Simulation summary

DFT (PBEsol) gives PdP2 (C2/c) a lattice parameter a of 6.777 Å, a lattice parameter b of 5.846 Å, a length of lattice vector c of 5.855 Å, a density of 5.685 g/cc, a mean nearest-neighbour distance of 2.250 Å and a cell angle beta (conventional cell) of 122.0 degrees. Measurements on it find a density of 5.631 g/cm³ (NiP2 type, calculated from the unit cell).
DFT (PBE) predicts that TaOS (Cmmm) (at a pressure of 6 GPa) has a lattice parameter a of 6.709 Å, a lattice parameter b of 8.494 Å, a length of lattice vector c of 3.181 Å, a density of 8.391 g/cc, a mean nearest-neighbour distance of 2.172 Å and a minimum first-shell coordination distance d_min of Ta of 2.041 Å.
DFT (PBE) predicts that TbFe3Ni6P5 (P63/mmc) has a lattice parameter a of 6.739 Å and a length of lattice vector c of 9.666 Å.
DFT (PBEsol) gives ZnCoOS (P3m1) a lattice parameter a of 3.439 Å, a length of lattice vector c of 5.707 Å, a density of 4.898 g/cc, a mean nearest-neighbour distance of 2.041 Å, a minimum first-shell coordination distance d_min of S of 2.228 Å and a distance from sulfur to the furthest atom in its first coordination sphere of 2.246 Å.
DFT (PBE) gives V2AgLaO6 (P4/mmm) (at a pressure of 8 GPa) a lattice parameter a of 3.795 Å, a density of 6.731 g/cc, a mean nearest-neighbour distance of 2.037 Å, a minimum first-shell coordination distance d_min of V of 1.818 Å and a (V − V0)/V0 of -3.808 %.
DFT (PBEsol) predicts that orthorhombic perovskite MgGeO3 has a lattice parameter a of 5.143 Å, a lattice parameter b of 7.251 Å, a length of lattice vector c of 4.963 Å, a density of 5.202 g/cc, a mean nearest-neighbour distance of 1.926 Å and a minimum first-shell coordination distance d_min of Ge of 1.887 Å. In experiments on MgGeO3 (ilmenite, R-3), the density is 4.97 g/cm³.
DFT (PBE) gives CoAg2Cu (R3m) a lattice parameter a of 2.756 Å, a length of lattice vector c of 27.00 Å, a density of 9.486 g/cc, a mean nearest-neighbour distance of 2.638 Å, a minimum first-shell coordination distance d_min of Cu of 2.520 Å and a distance from copper to the furthest atom in its first coordination sphere of 2.767 Å.
DFT (PBE) gives Pb2SeS (P4/mmm) (uniaxial strain ∥ [001]: +0.8%) a lattice parameter a of 4.323 Å, a length of lattice vector c of 6.163 Å, a density of 7.575 g/cc, a mean nearest-neighbour distance of 3.057 Å, a minimum first-shell coordination distance d_min of S of 3.057 Å and a distance from sulfur to the furthest atom in its first coordination sphere of 3.081 Å.
DFT (PBEsol) gives TiGeSi2N4O2 (P1) (uniaxial strain ∥ [010]: -1.2%) a lattice parameter a of 5.089 Å, a lattice parameter b of 5.362 Å, a length of lattice vector c of 5.448 Å, a density of 3.326 g/cc, a mean nearest-neighbour distance of 1.715 Å and a minimum first-shell coordination distance d_min of O of 1.639 Å.
DFT (PBE) gives SiSn (Imm2) (biaxial ε∥ = +1.2%, (001) plane) a lattice parameter a of 4.299 Å, a lattice parameter b of 4.349 Å, a length of lattice vector c of 18.09 Å, a density of 4.324 g/cc, a mean nearest-neighbour distance of 2.583 Å and a minimum first-shell coordination distance d_min of Si of 2.482 Å.
DFT (PBEsol) predicts that Pt2LaSi (R-3m) has a lattice parameter a of 4.193 Å, a length of lattice vector c of 15.67 Å, a density of 11.63 g/cc, a mean nearest-neighbour distance of 2.659 Å, a minimum first-shell coordination distance d_min of La of 3.113 Å and a distance from lanthanum to the furthest atom in its first coordination sphere of 3.561 Å.
DFT (PBE) gives CuAu-I-type NiMn (at a pressure of 12 GPa) (remark: doubtful: the run may have ended in a false, metastable or unconverged electronic or spin state) a lattice parameter a of 2.473 Å, a length of lattice vector c of 3.556 Å, a density of 8.674 g/cc, a mean nearest-neighbour distance of 2.473 Å, a minimum first-shell coordination distance d_min of Mn of 2.473 Å and a distance from manganese to the furthest atom in its first coordination sphere of 2.494 Å. In experiments on NiMn (P4/mmm) at ambient pressure, a = 2.61, c = 3.49 Å (diffraction).